Calculated properties

At the r2SCAN level, TaTiMoP3 (R3, #146) shows a volumetric mass density of 7.628 g/cm³, a mean nearest-neighbour (NN) spacing of 2.486 Å, a cell parameter a of 5.677 Å, a c of 9.772 Å and a ⟨dNN⟩ (Ti site, 6-fold coordination) of 2.494 Å.
At the r2SCAN level, ZrNiSi2 (P4mm, #99) shows a volumetric mass density of 5.681 g/cm³, a mean nearest-neighbour (NN) spacing of 2.434 Å, a cell parameter a of 3.796 Å, a c of 4.180 Å and a ⟨dNN⟩ (Ni site, 7-fold coordination) of 2.524 Å.
At the r2SCAN level, ZnScAsSe (R3m) shows a volumetric mass density of 4.275 g/cm³, a mean nearest-neighbour (NN) spacing of 2.493 Å, a cell parameter a of 4.145 Å, a c of 20.70 Å and a ⟨dNN⟩ (Sc site, 4-fold coordination) of 2.599 Å.
According to r2SCAN, SrCdO2 (R-3m, #166) has a volumetric mass density of 6.432 g/cm³, a mean nearest-neighbour (NN) spacing of 2.444 Å, a cell parameter a of 3.531 Å, a c of 16.65 Å and a ⟨dNN⟩ (Sr site, 6-fold coordination) of 2.512 Å.
At the PBEsol level, Mg3Y2Mn (P4/mmm) shows a volumetric mass density of 3.626 g/cm³, a mean nearest-neighbour (NN) spacing of 3.069 Å, a cell parameter a of 3.425 Å, a c of 11.93 Å and a ⟨dNN⟩ (Mn site, 8-fold coordination) of 2.853 Å.
At the r2SCAN level, Heusler TaCo2Al (biaxially strained by -1.5% in the (001) plane) shows a volumetric mass density of 10.59 g/cm³, a mean nearest-neighbour (NN) spacing of 2.551 Å, a minimum first-shell coordination distance d_min of Ta of 2.551 Å, a distance from tantalum to the furthest atom in its first coordination sphere of 2.551 Å and a (001) out-of-plane strain of 1.487 %.
According to HSE06, BaSrCa2S8 (P2, #3) has a volumetric mass density of 3.014 g/cm³, a mean nearest-neighbour (NN) spacing of 2.402 Å, a cell parameter a of 8.673 Å, a cell parameter along the b axis of 4.579 Å, a c of 8.843 Å and an angle between the a and c axes of the conventional cell of 118.2 degrees.
At the HSE06 level, Mg3CdTe4 (P-43m, #215) shows a volumetric mass density of 4.231 g/cm³, a mean nearest-neighbour (NN) spacing of 2.804 Å, a cell parameter a of 6.488 Å and a ⟨dNN⟩ (Cd site, 4-fold coordination) of 2.842 Å.
According to HSE06, lanthanum arsenate (I4_1/amd, #141) has a volumetric mass density of 5.144 g/cm³, a mean nearest-neighbour (NN) spacing of 1.816 Å, a cell parameter a of 7.403 Å, a c of 6.547 Å and a mean bond length at the As site for 4-fold coordination of 1.687 Å.
According to r2SCAN, copper germanium telluride (Imm2, #44) has a volumetric mass density of 6.012 g/cm³, a mean nearest-neighbour (NN) spacing of 2.566 Å, a cell parameter a of 4.288 Å, a cell parameter along the b axis of 12.65 Å, a c of 5.932 Å and a ⟨dNN⟩ (Te site, 4-fold coordination) of 2.594 Å. Experiment gives Cu2GeTe3 (Imm2) a = 4.212 Å (X-ray powder diffraction, on the paper's own axes). Experiment gives Cu2GeTe3 (phase not stated) a density of 5.92 g/cm³.
According to HSE06, InGa2AlP4 (P3m1, #156) has a volumetric mass density of 3.876 g/cm³, a mean nearest-neighbour (NN) spacing of 2.390 Å, a cell parameter a of 3.930 Å, a c of 12.98 Å and a ⟨dNN⟩ (P site, 4-fold coordination) of 2.417 Å.
At the PBEsol level, Ba2LaNdN2 (P4mm, #99) shows a volumetric mass density of 5.136 g/cm³, a mean nearest-neighbour (NN) spacing of 2.833 Å, a mean bond length at the La site for 4-fold coordination of 2.447 Å and a mean bond length at the Nd site for 4-fold coordination of 2.290 Å.